Calculated properties

Crystal & Symmetry & Case & observed & Method & Remark & Result \\
\hline
diamond cubic silicon & - & at 3 GPa & Si (Fd-3m) at ambient pressure: bulk modulus = 99 GPa (experimental reference value) & CHGNet 0.3.0 (machine-learned potential) & - & B_0 125 GPa \\
ordered PtGe₀.₂₅Si₀.₇₅ & Pm, No. 6 & - & - & PW91 & - & ΔH_f -0.56 eV per atom \\
RbMg4YAs4 & P2/m & - & - & MACE-MPA-0 (machine-learned potential) & - & B_0 49 GPa \\
NaLiTa2O6 & R32 & - & - & DFT-PBEsol & - & cell parameter a 5.356 Å; lattice constant c 13.62 Å; mass density 7.178 g/cm³; avg. NN distance r_NN 2.020 Å \\
Fe₂PtNi & Cmmm, No. 65 & biaxially strained by -1.5% in the (010) plane & - & DFT-PBEsol & - & magnetic moment per atom 1.57 Bohr magnetons per atom \\
Cs2K3CuO2Te & P-4m2 & - & - & DFT-PBEsol & - & V/N 32.0 Å^3/atom \\
tetragonal zirconium dioxide & - & biaxially strained by +1.2% in the (001) plane & unstrained ZrO2 (tetragonal, P42/nmc): highest zone-centre phonon = 648 cm⁻¹ (powder, Raman spectroscopy) & optB88-vdW & without LO-TO splitting & highest-frequency Γ mode without LO–TO splitting 622 cm⁻¹ \\
SrPbTi₂O₆ & Pmm2, No. 25 & - & - & SevenNet-0 (machine-learned potential) & doubtful: it relaxed to a cell whose proportions differ from the given one's by over 8%; without LO-TO splitting & highest-frequency Γ mode without LO–TO splitting 757 cm⁻¹ \\
hafnium diselenide (HfSe₂) & Pa3̄, No. 205 & - & - & PBE+D3(BJ) & - & ΔH_f -1.04 eV per atom \\
cubic perovskite LAO & - & - & - & DFT (r2SCAN) & without LO-TO splitting & highest-frequency Γ mode without LO–TO splitting 665 cm⁻¹ \\
YNiC₂ & Amm2, No. 38 & - & - & DFT-PBE & - & ΔH_f -0.41 eV per atom \\
ordered In₀.₇₅Ga₀.₂₅As & Pmm2, No. 25 & - & - & DFT-PBEsol & - & shear modulus (VRH average) 28.68 GPa; E_VRH 73.90 GPa; VRH Poisson's ratio 0.288; hardness (Vickers, empirical estimate) 4.330 GPa; speed of sound (longitudinal, polycrystalline) 4.177 km s⁻¹; isotropic aggregate V_S 2.277 km s⁻¹ \\
HgMn5Se2Te4 & P3m1 & - & - & PET-OMat-S (machine-learned potential) & - & V/N 30.9 Å^3/atom \\
Ga3AsSb2 & I-4m2 & -1.5% biaxial strain in the (001) plane & - & DFT-PBEsol & - & mean in-plane stress (negative in compression) -1.455 GPa \\
GeBi2Sb2Te7 & P-3m1 & - & - & rev-vdW-DF2 & - & cell parameter a 4.348 Å; lattice constant c 23.78 Å; mass density 6.940 g/cm³; avg. NN distance r_NN 3.055 Å; shortest Te–neighbor distance in the first coordination shell 3.010 Å; maximum first-shell Te–neighbour separation r_max 3.267 Å \\
chromium mononitride (CrN) & I4/mmm, No. 139 & +2.25% [110]/[001] shear strain & - & DFT-PBE & - & magnetic moment per atom 0.00 Bohr magnetons per atom \\
B2 CoAl & Pm-3m & - & - & DFT-PBEsol & doubtful & avg. Fermi velocity v_F 2.905 10⁵ m/s \\
B2 ZrRu & - & biaxially strained by -1.2% in the (001) plane & - & PET-OMAD-S (machine-learned potential) & - & energy difference ΔE with respect to the unstrained lattice 5.543 meV per atom; mean in-plane stress (negative in compression) -4.400 GPa \\
1T-tin(IV) sulfide & - & - & smallest direct gap = 2.88 eV (CdI2 type (C6), direct transition, optical absorption) & hybrid DFT (HSE06) & - & calculated minimum vertical band gap 2.674 eV \\
MgPbO₂ & - & 2D sheet, biaxially strained in plane by +1.5% & - & PBE0@PBE & doubtful & VBM depth below vacuum 5.75 eV \\
ordered Mg₂Ge₀.₅Si₀.₅O₄ & P3m1, No. 156 & uniaxially strained by +1.6% along [0001] & - & WC & - & hole effective mass (harmonic mean over directions) 3.997 m0 \\
AlGa₅Se₆ & - & 2D sheet, biaxially strained in plane by +0.75% & - & PET-MAD-S 1.6+D3(BJ) (machine-learned potential) & - & energy difference ΔE with respect to the unstrained lattice 1.054 meV per atom; mean in-plane 2D stress (positive = tensile) 0.726 N/m \\
LiLa₂TaO₆ & P2₁/c, No. 14 & +2% biaxial strain parallel to (001), zero out-of-plane strain & - & DFT-PBEsol & - & electron band mass 2.29 m0 \\
GeSi₂O₆ & C2, No. 5 & -2.25% biaxial strain parallel to (100), zero out-of-plane strain & - & DFT-PBE & - & calculated minimum vertical band gap 4.622 eV \\